According to vdW-DF3-opt2, Y3ScIr4 [P4/mmm] has a volume of 18.8 Å³ per atom. At the r2SCAN+rVV10 level, rhombohedral Sn3TeSe5 [R3, No. 146] ((0001) in-plane biaxial strain of -1.5%) shows a volume of 27.0 Å³ per atom. According to SevenNet-l3i5 (machine-learned potential), hexagonal Ag2Zn4AlSi [P-6m2, No. 187] has a volume of 17.1 Å³ per atom. According to r2SCAN+SOC, monoclinic Ta4CN3 [Pm, No. 6] has a volume of 11.8 Å³ per atom. At the PET-OMat-S (machine-learned potential) level, orthorhombic PdNi2 [Fmmm, No. 69] shows a volume of 12.4 Å³ per atom. At the hybrid DFT (HSE06) level, rhombohedral Cd3PbSe4 [R3m, No. 160] shows a volume of 31.4 Å³ per atom. According to PBEsol0+SOC, tetragonal ordered Mg0.2Cd0.8O [I-4, No. 82] (uniaxial strain ε = -2.25% along [001]) has a volume of 14.8 Å³ per atom. According to OFR2, zincblende gallium(III) antimonide has a volume of 28.2 Å³ per atom. At the DFT (r2SCAN) level, palmierite-type barium orthovanadate (uniaxial strain ε = +0.75% along [1-100]) shows a volume of 15.9 Å³ per atom. Experimentally, unstrained Ba3V2O8 (R-3m) has a volume of 15.79 Å³/atom (diffraction). According to r2SCAN+D3(BJ), tetragonal La3LuAu4O4 [I4mm, No. 107] has a volume of 19.4 Å³ per atom. According to hybrid DFT (HSE06), orthorhombic Ta5Ru [Cmmm, No. 65] (uniaxial strain ε = +3% along [100]) has a volume of 17.3 Å³ per atom. At the DFT (PBEsol) level, monoclinic Ca2Co2Ge2C [C2/m, No. 12] shows a volume of 16.0 Å³ per atom. At the DFT (r2SCAN) level, B33 ZrPd shows a volume of 19.0 Å³ per atom. According to DFT (r2SCAN), orthorhombic ZrAuInSn [Pmmm, No. 47] has a volume of 20.9 Å³ per atom. At the MACE-MPA-0 (machine-learned potential) level, rhombohedral B5P3AsSb [R3m, No. 160] shows a volume of 13.4 Å³ per atom. According to DFT (PBEsol), Mg2ZnO3 [I4/mmm] has a volume of 9.5 Å³ per atom. At the DFT (r2SCAN) level, Al2BAs3 [P3m1] (+3% biaxial strain in the (0001) plane) shows a volume of 20.9 Å³ per atom. According to PET-OMat-S (machine-learned potential), orthorhombic ordered KNa0.5Li0.5Te0.5Se0.5 [I212121, No. 24] has a volume of 30.6 Å³ per atom. According to PET-OMAD-S+D3(BJ) (machine-learned potential), orthorhombic CsMgAgS2 [Cmme, No. 67] ((010) in-plane biaxial strain of +1.5%) has a volume of 24.9 Å³ per atom. At the DFT (PBEsol) level, tetragonal Y3Ag2In [P4/mmm, No. 123] shows a volume of 23.9 Å³ per atom. According to DFT (PBEsol), monoclinic Ge5C [P21, No. 4] (uniaxial strain ε = +1.5% along [010]) has a volume of 17.0 Å³ per atom. According to hybrid DFT (HSE06), Ta4Nb3 [I4/mmm] has a volume of 18.0 Å³ per atom. At the DFT (r2SCAN) level, monoclinic RuW2N3 [Cm, No. 8] shows a volume of 10.6 Å³ per atom. At the DFT (PBEsol) level, cubic Ca3InO [Pm-3m, No. 221] shows a volume of 22.4 Å³ per atom.